Computed values

formula & space group & measured & functional & cell volume per atom [Å3/atom] \\
\hline
Hg$_{4}$MgTbLi & Amm2, No. 38 & - & r²SCAN & 21.5 \\
Li2SnSe3 & Cc & volume = 25.08 Å³/atom (173 K, diffraction) & PBE & 26.4 \\
SnSb$_{2}$Te$_{4}$ & R$\bar{3}$m, No. 166 & volume = 31.94 Å³/atom (diffraction) & PBE & 33.9 \\
CrAlMgO$_{4}$ & Imma, No. 74 & - & r2SCAN+U & 9.7 \\